Calculated properties

| Crystal | Space group | Case | Theory | Remark | Result | measured |
|---|---|---|---|---|---|---|
| antifluorite K2Te | - | uniaxial strain ε = +4.5% along [001] | r²SCAN-L | - | E_strain 5.522 meV per atom; σ (uniaxial, tension positive) 0.896 GPa | - |
| CoSb3 | Im-3 | - | HSE06 | - | calculated Eg (direct) 0.786 eV | band gap = 0.23 eV (skutterudite) |
| hexagonal BaCdGe | P6_3/mmc, No. 194 | using the BaAuGe cell parameters | r2SCAN | - | mean distance to the closest neighbouring atom 2.903 Å; mean distance d_avg of the 3 nearest atoms from the Cd site 2.573 Å | - |
| tetragonal PdRh2Ga3 | P4/mmm, No. 123 | - | PET-OMat-S (machine-learned potential) | - | bulk modulus B0 157 GPa | - |
| tetragonal AgCoP | P4/nmm, No. 129 | - | LDA | - | net spin moment 0.00 Bohr magnetons per atom | - |
| trigonal LaHgO6I | P312, No. 149 | - | HSE06 | - | calculated VBM–CBM gap 3.28 eV | - |
| orthorhombic NbSi2 | Cmcm, No. 63 | - | PBEsol | - | lowest zone-center optical phonon frequency (negative if imaginary) 111.7 cm-1 | - |
| tetragonal YTiMoIr2 | I-4m2, No. 119 | - | r2SCAN | - | volume 19.2 Å^3/atom | - |
| orthorhombic AuC2N3 | Cmcm, No. 63 | - | r²SCAN+D3(BJ) | - | CBM effective mass 0.27 m₀ | - |
| cubic KNaBaSn | F-43m, No. 216 | - | r2SCAN | - | harmonic mean of the directional hole effective masses 0.570 m₀ | - |
| AgPd | P4/nmm | 2 + 2 superlattice | PBEsol | - | intrinsic resistivity at 300 K 4.0 μΩ cm | - |
| tetragonal Sr2Mn2OTe2F2 | I4/mmm, No. 139 | - | r2SCAN | - | maximum atom-resolved spin moment 4.147 μ_B | - |
| hexagonal Ti4ZnInN2 | P-6m2, No. 187 | uniaxial strain ε = -3% along [1-100] | PBEsol | - | volume 13.2 Å^3/atom | - |
| trigonal CsKLiInCl6 | P3m1, No. 156 | - | r2SCAN | - | crystallographic density Dx 2.990 g/cm3; mean distance to the closest neighbouring atom 2.718 Å; cell parameter a 7.211 Å; cell parameter along the c axis 6.247 Å; mean interatomic distance between cesium and its 12 nearest neighbouring atoms 3.700 Å; mean interatomic distance between potassium and its 12 nearest neighbouring atoms 3.717 Å | - |
| ThSiSe | I4/mmm | +4.5% shear strain between [110] and [001] | HSE06 | - | electronic density of states near the Fermi level (within about 0.2 eV) 0.074 states/eV per atom; E_strain 9.313 meV per atom; shearing stress 2.846 GPa | - |
| orthorhombic Cd3S2Se | Immm, No. 71 | - | PBEsol | - | bulk modulus B0 80 GPa | - |
| orthorhombic Ga2AlSb3 | F222, No. 22 | - | PET-MAD-S 1.6 (machine-learned potential) | - | volume 23.4 Å^3/atom | - |
| hexagonal SrHgSi | P6_3/mmc, No. 194 | - | PBEsol | without LO-TO splitting | highest optical phonon frequency at Γ 268 cm-1 | - |
| triclinic Li2InAlSeS3 | P1, No. 1 | - | HSE06 | - | calculated VBM–CBM gap 3.77 eV | - |
| LaPtSbO6 | P312 | -1.6% biaxial strain in the (0001) plane | PBEsol | - | volume 13.7 Å^3/atom | - |
| hexagonal Ba2LiAuAs2 | P-6m2, No. 187 | (10-10)-plane biaxial strain: -1% | LDA | - | electronic density of states near the Fermi level (within about 0.2 eV) 0.025 states/eV per atom | - |
| TaV3P2 | I4mm | - | HSE06 | - | ΔHf -0.91 eV per atom | - |
| trigonal CaBe2P2 | P-3m1, No. 164 | - | LDA | - | calculated VBM–CBM gap 0.56 eV | - |
| monoclinic C4O6 | P2_1/c, No. 14 | at 8 gigapascals | HSE06+D3(BJ) | without LO-TO splitting | highest optical phonon frequency at Γ 1966 cm-1 | - |
| TaNb4 | I4/m | - | HSE06 | - | electronic density of states near the Fermi level (within about 0.4 eV) 1.161 states/eV per atom | - |
| monoclinic AgP2 | P2_1/c, No. 14 | - | PBEsol | - | volume 18.3 Å^3/atom | volume = 18.76 Å³/atom (diffraction) |
| trigonal AcHgO6I | P312, No. 149 | (0001)-plane biaxial strain: -1.5% | PBEsol | - | E_strain 4.478 meV per atom; half-trace of the in-plane stress tensor (compression negative) -3.081 GPa | - |
| monoclinic In3GaNP2As | Pm, No. 6 | - | PBEsol | - | ΔHf -0.13 eV per atom | - |
| monoclinic Cu2HgSiSeS2Te | Cm, No. 8 | uniaxial strain ε = -1% along [100] | TPSSh | - | calculated Eg (direct) 1.025 eV | - |
| rhombohedral Rb2MgC2O6 | R-3m, No. 166 | - | AM05 | doubtful: it includes the strain energy of another functional's geometry | ΔHf -1.86 eV per atom | - |
| trigonal Pb2SnSTe2 | P3m1, No. 156 | - | HSE06 | - | ΔHf -0.40 eV per atom | - |
| rhombohedral PbSi6C2Ge5 | R3m, No. 160 | - | r2SCAN | - | crystallographic density Dx 4.686 g/cm3; mean distance to the closest neighbouring atom 2.210 Å; cell parameter a 3.793 Å; cell parameter along the c axis 65.09 Å; mean distance d_avg of the 3 nearest atoms from the Pb site 2.339 Å | - |